Computed values

Ca1 Co2 Sn2 (I4/mmm) | DFT (PBEsol) | density of states within about 0.2 eV of the Fermi energy: 0.599 states/eV per atom
Ba2 Ni1 O6 Pt1 (Fm-3m) | PBEsol+SOC | density of states within about 0.2 eV of the Fermi energy: 0.739 states/eV per atom | largest on-site spin moment: 1.596 μ_B | magnitude of the largest atomic orbital magnetic moment: 0.149 μ_B
Sb4 W1 (C2/c) | HSE06 hybrid DFT | density of states within about 0.2 eV of the Fermi energy: 0.161 states/eV per atom
Au1 O2 Sr1 (P4/mmm) | LDA+U | density of states within about 0.2 eV of the Fermi energy: 0.120 states/eV per atom
Ag1 Au3 Sb1 (C2/c) | r2SCAN meta-GGA | density of states within about 0.2 eV of the Fermi energy: 0.338 states/eV per atom | polycrystalline shear modulus in the Voigt-Reuss-Hill approximation: 7.79 GPa | Young's modulus E in the Hill approximation: 22.80 GPa | Voigt-Reuss-Hill Poisson ratio ν_VRH: 0.462 | longitudinal sound speed in the polycrystalline material: 2.789 km s⁻¹ | transverse acoustic velocity vT in polycrystalline form: 0.737 km s⁻¹
Nb1 Ni2 (Immm) | SOGGA | density of states within about 0.2 eV of the Fermi energy: 0.722 states/eV per atom | ⟨vF⟩: 3.973 10⁵ m/s | polycrystalline shear modulus in the Voigt-Reuss-Hill approximation: 71.65 GPa | Young's modulus E in the Hill approximation: 194.3 GPa | Voigt-Reuss-Hill Poisson ratio ν_VRH: 0.356 | longitudinal sound speed in the polycrystalline material: 5.860 km s⁻¹
Co2 Fe2 Pd3 (R3m), (0001) in-plane biaxial strain of +0.8% | DFT (PBEsol) | density of states within about 0.2 eV of the Fermi energy: 1.089 states/eV per atom | spin polarization near EF: -65.53 % | largest on-site spin moment: 2.850 μ_B | strain-induced change in total energy: 1.037 meV atom⁻¹ | mean in-plane normal stress in the tension-positive convention: 1.719 GPa
Ga1 La1 Pt1 Si1 (Cmcm) | HSE06 hybrid DFT | density of states within about 0.2 eV of the Fermi energy: 0.338 states/eV per atom
C1 Ge2 Si7 (R3m) | DFT (PBEsol) | density of states within about 0.2 eV of the Fermi energy: 0.059 states/eV per atom
Sc2Ni4AlSi3 (P-4m2), +3.38% shear strain between [110] and [001] | r2SCAN meta-GGA | density of states within about 0.2 eV of the Fermi energy: 0.539 states/eV per atom | strain-induced change in total energy: 3.569 meV atom⁻¹ | τ_shear: 2.397 GPa
Bi2 Ca1 Tl2 (P6_3/mmc) | HISS | density of states within about 0.2 eV of the Fermi energy: 0.130 states/eV per atom
In1 Te4 Zr2 (P2/m) | HISS | density of states within about 0.2 eV of the Fermi energy: 0.332 states/eV per atom
Cs3Rb3Bi2 (P3m1), +0.8% biaxial strain in the (0001) plane | DFT (PBEsol) | density of states within about 0.2 eV of the Fermi energy: 0.618 states/eV per atom | strain-induced change in total energy: 0.444 meV atom⁻¹ | mean in-plane normal stress in the tension-positive convention: 0.182 GPa
La3Tl4Sn2 (C2/m) | DFT (PBEsol) | density of states within about 0.2 eV of the Fermi energy: 0.333 states/eV per atom
Ge1 In4 S3 (I4/mmm), external pressure of 0.5 GPa | MGGAC | density of states within about 0.2 eV of the Fermi energy: 0.259 states/eV per atom
Ru1 Si1 Zr1 (P-62m), uniaxial strain ∥ [11-20]: +4.5%, transverse dimensions constant | WC | density of states within about 0.2 eV of the Fermi energy: 0.512 states/eV per atom
Bi2AsTe (R-3m) | DFT-LDA (remark: doubtful) | density of states within about 0.2 eV of the Fermi energy: 0.601 states/eV per atom | ⟨vF⟩: 9.566 10⁵ m/s
Hf1 Sn4 Ti5 (P4/m), (001) in-plane biaxial strain of +0.75% | revTPSS | density of states within about 0.2 eV of the Fermi energy: 0.910 states/eV per atom
fcc nickel, uniaxial strain ∥ [111]: +1.5%, transverse dimensions constant | r2SCAN+SOC | density of states within about 0.2 eV of the Fermi energy: 1.308 states/eV per atom | largest on-site spin moment: 0.741 μ_B | magnitude of the largest atomic orbital magnetic moment: 0.050 μ_B; vs experiment: unstrained Ni (Fm-3m): ordered moment = 0.62 μB (for Ni, neutron scattering)
Ga2 La1 Mg1 Ni2 (P-3m1), (0001) in-plane biaxial strain of +1.6% | DFT-LDA | density of states within about 0.2 eV of the Fermi energy: 0.622 states/eV per atom | strain-induced change in total energy: 5.561 meV atom⁻¹ | mean in-plane normal stress in the tension-positive convention: 3.332 GPa
C1 Si7 (Pm), (100) in-plane biaxial strain of +1% | DFT (PBEsol) | density of states within about 0.2 eV of the Fermi energy: 0.092 states/eV per atom | strain-induced change in total energy: 2.570 meV atom⁻¹ | mean in-plane normal stress in the tension-positive convention: 2.378 GPa
Ba1 Bi4 Ca1 Mn4 (Pm) | DFT (PBEsol) (remark: not the ground state) | density of states within about 0.2 eV of the Fermi energy: 0.680 states/eV per atom | spin polarization near EF: -12.86 % | largest on-site spin moment: 3.619 μ_B
L21 Ni2CuSn, uniaxial [001] strain of -0.75% | r2SCAN meta-GGA | density of states within about 0.2 eV of the Fermi energy: 0.519 states/eV per atom | ⟨vF⟩: 6.477 10⁵ m/s | strain-induced change in total energy: 0.035 meV atom⁻¹ | uniaxial stress (tension positive): -0.106 GPa
Ga7 Ti1 (Fm-3m), (001) in-plane biaxial strain of +0.5% | r2SCAN meta-GGA | density of states within about 0.2 eV of the Fermi energy: 0.501 states/eV per atom | strain-induced change in total energy: 0.351 meV atom⁻¹ | mean in-plane normal stress in the tension-positive convention: 0.626 GPa
Ir1 V7 (Im-3m) | HSE06 hybrid DFT | density of states within about 0.2 eV of the Fermi energy: 0.948 states/eV per atom
Cu1 Fe1 Ir6 (P4/mmm), uniaxial [110] strain of -3.6% | DFT-LDA | density of states within about 0.2 eV of the Fermi energy: 1.313 states/eV per atom | largest on-site spin moment: 0.015 μ_B
Nb1 Pd4 Ta1 (Cmmm), (001) in-plane biaxial strain of -2% | DFT (PBEsol) | density of states within about 0.2 eV of the Fermi energy: 0.583 states/eV per atom | strain-induced change in total energy: 19.44 meV atom⁻¹ | mean in-plane normal stress in the tension-positive convention: -10.59 GPa
Co2 Cr1 Mo1 Ti4 (P4/mmm) | vdW-DF-C09 | density of states within about 0.2 eV of the Fermi energy: 1.028 states/eV per atom | spin polarization near EF: -10.47 % | largest on-site spin moment: 1.322 μ_B
Nb1 Rh5 V4 (P4/mmm), uniaxial strain ∥ [100]: +2.4%, transverse dimensions constant | DFT (PBEsol) | density of states within about 0.2 eV of the Fermi energy: 1.120 states/eV per atom | strain-induced change in total energy: 9.863 meV atom⁻¹ | uniaxial stress (tension positive): 9.400 GPa
Pt8 Ta1 Zr1 (Cmmm) | DFT-LDA | density of states within about 0.2 eV of the Fermi energy: 1.017 states/eV per atom
Ir2 Ti1 (Cmmm) | optB88-vdW | density of states within about 0.2 eV of the Fermi energy: 0.642 states/eV per atom
Ta2GaC MAX phase (P6_3/mmc), external pressure of 4 GPa | SG4 | density of states within about 0.2 eV of the Fermi energy: 0.362 states/eV per atom